La₂BiO₄Cl (space group P4mm, no. 99) | DFT (r2SCAN) | formation enthalpy -2.9 eV/atom
ThZr₂GeO₈ (space group I4̄2m, no. 121) | r2SCAN with independent particles and HSE06's gap | constringence 43.0
Mg₃As₂ (space group Pbcn, no. 60) | DFT (r2SCAN) | magnetization M 0.0 μB/atom
AlPO4 (space group Cmmm) | hybrid DFT (HSE06) | formation enthalpy -2.4 eV/atom; vs measured: AlPO4 (P3221): formation enthalpy = -1734 kJ/mol, or -2.995 eV/atom (298.15 K, HF solution calorimetry of Juza et al.)